1. monoclinic KCaBO₃ in C2/m: DFT-r2SCAN static relative permittivity 8
2. RbB2F7 in C2: DFT-r2SCAN static relative permittivity 4
3. orthorhombic Zn₂Os(CN)₆ in Immm: r²SCAN+rVV10 static relative permittivity 4
4. hexagonal NaPF₆ in P6₃22: DFT-PBEsol static relative permittivity 3
5. SbSeI in P3m1: r²SCAN+rVV10 static relative permittivity 42
6. monoclinic KBe₂Br₃Cl₂ in C2: DFT-PBEsol static relative permittivity 8
7. monoclinic K₃GaO₃ in C2/m: DFT-r2SCAN static relative permittivity 8
8. rhombohedral La₄O₅Cl₂ in R3̄m: r²SCAN+D4 static relative permittivity 14
9. rhombohedral SnBi₂Po₂Te₂ in R3̄m: r²SCAN+rVV10 static relative permittivity 166
10. orthorhombic InTeCl in Pnnm: r²SCAN+rVV10 static relative permittivity 10
11. triclinic Pb(HCO₂)(OH) in P1̄: DFT-r2SCAN static relative permittivity 12
12. Na2NiP2 in Cmcm: r²SCAN+rVV10 static relative permittivity 20
13. Cd(IO3)2 in P212121: r²SCAN+D4 static relative permittivity 10
14. cubic PdGeS in P2₁3: r²SCAN+rVV10 static relative permittivity 33
15. tetragonal K₂CuTaO₄ in P4/mmm: DFT-r2SCAN static relative permittivity 45
16. hexagonal LiF in P6₃/mmc: DFT-r2SCAN static relative permittivity 9 [lab value: LiF (cubic): static permittivity 8.9 (at 16.5 GHz)]
17. orthorhombic RbCdScSe₃ in Cmcm: DFT-PBEsol static relative permittivity 21
18. SrPbCl4 in Pmn21: r²SCAN+rVV10 static relative permittivity 18
19. rhombohedral Pb₃ZrO₆ in R3: DFT-r2SCAN static relative permittivity 67
20. Rb2WO4 in Fddd: DFT-r2SCAN static relative permittivity 5
21. KNa2Ag3P2 in R-3m: DFT-r2SCAN static relative permittivity 16
22. monoclinic GaPO₄ in P2₁/c: DFT-r2SCAN static relative permittivity 7 [lab value: GaPO4 (P3121): static permittivity 6.6 (single crystal, along c, 293 K, dielectric measurement at 50 kHz)]
23. cinnabar-type HgSe in P3221: r²SCAN+D4 static relative permittivity 21 [lab value: HgSe (F-43m): static permittivity 25.6]
24. RbLuHfO4 in P2/m: r²SCAN+rVV10 static relative permittivity 13
25. rhombohedral BaSrNBr in R3̄m: r²SCAN+rVV10 static relative permittivity 18
26. Cu2As3P in Pc: DFT-r2SCAN static relative permittivity 18
27. NaAcS2 in R-3m: DFT-r2SCAN static relative permittivity 13
28. rhombohedral KYTe₂ in R3̄m: r²SCAN+rVV10 static relative permittivity 11
29. monoclinic NdTaO₄ in P2₁: DFT-r2SCAN static relative permittivity 35 [lab value: NdTaO4 (M-type fergusonite, I2/a, C2/c): static permittivity 18.7 (ceramic, 300 K, infrared reflectivity fit)]
30. orthorhombic Bi(CO₃)F in Amm2: DFT-HSE06 static relative permittivity 22
31. Tl2PdAs2Se6 in P-3: r²SCAN+rVV10 static relative permittivity 24
32. Zn(SCN)2 in Fdd2: DFT-r2SCAN static relative permittivity 3